compound; space group; method; remark; result; experiment
Cd2Li5N3; R-3m, no. 166; HSE06; -; "calculated minimum direct band gap 0.89 eV; bandgap calculated with spin–orbit coupling (SOC) 0.63 eV"; -
O5RuSr; P-1, no. 2; HSE06; -; calculated minimum direct band gap 2.07 eV; -
Cs3BS3; P21/c; HSE06; -; "calculated minimum direct band gap 3.54 eV; bandgap calculated with spin–orbit coupling (SOC) 3.53 eV"; -
ordered Sn0.5Si0.5Se0.5S0.5; P2_1/m, no. 11; HSE06; -; "calculated minimum direct band gap 1.31 eV; bandgap calculated with spin–orbit coupling (SOC) 0.88 eV"; -
Li2O5Te2; P2_1, no. 4; HSE06; -; calculated minimum direct band gap 3.40 eV; -
Cs2O7W2; P2_12_12, no. 18; r²SCAN+U+rVV10; -; calculated minimum direct band gap 3.62 eV; -
As6O25Ti5; P-31c, no. 163; HSE06; -; "calculated minimum direct band gap 4.78 eV; bandgap calculated with spin–orbit coupling (SOC) 4.72 eV; density 3.07 g/cm^3; formation energy with respect to competing phases 14 meV atom⁻¹"; -
Cs3InSb2; Ibam, no. 72; HSE06; -; "calculated minimum direct band gap 1.26 eV; bandgap calculated with spin–orbit coupling (SOC) 1.16 eV"; -
YBi2CuO4Cl2; I-4m2; HSE06; -; "calculated minimum direct band gap 2.09 eV; bandgap calculated with spin–orbit coupling (SOC) 1.74 eV; density 6.75 g/cm^3; formation energy with respect to competing phases 1 meV atom⁻¹"; -
BaHo3(OH)10F·H2O; P1, no. 1; HSE06; 4f levels left out; calculated minimum direct band gap 6.38 eV; -
Cl2Hf; P6_3/mmc, no. 194; HSE06+D3; -; "calculated minimum direct band gap 2.30 eV; bandgap calculated with spin–orbit coupling (SOC) 1.32 eV; density 6.92 g/cm^3; formation energy with respect to competing phases 3 meV atom⁻¹"; -
orthorhombic MnO3Y; -; r²SCAN+U; -; calculated minimum direct band gap 0.54 eV; MnO3Y (hexagonal, P63cm): optical gap 1.28 eV (single crystal, 298 K, absorption edge)
B6Cs2H6; Fm-3m, no. 225; HSE06; -; "calculated minimum direct band gap 5.34 eV; bandgap calculated with spin–orbit coupling (SOC) 5.16 eV"; -
As2CsKSi; C2/m, no. 12; HSE06; -; "calculated minimum direct band gap 2.04 eV; bandgap calculated with spin–orbit coupling (SOC) 1.59 eV"; -
O7PbSm2Zr; P4_122, no. 91; HSE06; 4f levels left out; calculated minimum direct band gap 3.36 eV; -
Ba2O8Si3; P2_1, no. 4; HSE06; -; "calculated minimum direct band gap 6.28 eV; bandgap calculated with spin–orbit coupling (SOC) 6.28 eV"; -
Ag2S3Ti; Cmce, no. 64; HSE06; -; "calculated minimum direct band gap 1.25 eV; bandgap calculated with spin–orbit coupling (SOC) 0.95 eV"; -
Ba3Ge2H2O6; R-3m, no. 166; HSE06; -; calculated minimum direct band gap 5.74 eV; -
CoRbSe2; C2/c, no. 15; HSE06; -; calculated minimum direct band gap 1.61 eV; -
ThNF; Pnma; HSE06; -; calculated minimum direct band gap 4.48 eV; ThNF (R-3m): band gap 3.0 eV (approximate experimental value)
YPO4; P21/c; HSE06; -; calculated minimum direct band gap 7.68 eV; YPO4 (I41/amd): optical gap 8.55 eV (powder, 7 K, exciton peak in VUV luminescence excitation spectrum)
LuO4Pa; C2/m, no. 12; HSE06; -; calculated minimum direct band gap 4.70 eV; -
CuReO4; P3121; HSE06; -; "calculated minimum direct band gap 2.72 eV; bandgap calculated with spin–orbit coupling (SOC) 2.61 eV"; -
ordered Rb0.5Li0.5O; Pnma, no. 62; HSE06; -; "calculated minimum direct band gap 4.42 eV; bandgap calculated with spin–orbit coupling (SOC) 4.42 eV"; -
MoO3; P212121; r²SCAN+U; -; calculated minimum direct band gap 2.25 eV; MoO3 (orthorhombic alpha-MoO3, Pnma): smallest direct gap 3.2 eV (nanostructure, diffuse reflectance spectroscopy)
ordered ZnSe0.75S0.25; P-43m, no. 215; HSE06; -; "calculated minimum direct band gap 2.50 eV; density 4.93 g/cm^3; formation energy with respect to competing phases 8 meV atom⁻¹"; -
H-type La2O7Si2; -; HSE06; -; "calculated minimum direct band gap 6.80 eV; density 5.05 g/cm^3; formation energy with respect to competing phases 8 meV atom⁻¹"; La2O7Si2 (monoclinic, P21/c): density 4.85 g/cm³
Cs2O; I4/m, no. 87; HSE06; -; "calculated minimum direct band gap 1.51 eV; bandgap calculated with spin–orbit coupling (SOC) 1.15 eV"; Cs2O (R-3m): smallest direct gap 2.2 eV (powder, 4.2 K, optical absorption), band gap 2.0 eV (approximate)
N2NaRe; P-6m2, no. 187; r²SCANh; -; "calculated minimum direct band gap 2.70 eV; bandgap calculated with spin–orbit coupling (SOC) 0.69 eV; density 9.48 g/cm^3; formation energy with respect to competing phases 12 meV atom⁻¹"; -
O4PbSe; I4_1/a, no. 88; r2SCAN; -; calculated minimum direct band gap 3.73 eV; O4PbSe (P21/c): band gap 4.3 eV (powder, diffuse reflectance)
BaCa2N2; P-3m1, no. 164; HSE06; -; calculated minimum direct band gap 2.07 eV; -
Ba2GaO3PZn; P4/nmm, no. 129; HSE06+D3; -; "calculated minimum direct band gap 1.32 eV; density 6.24 g/cm^3"; -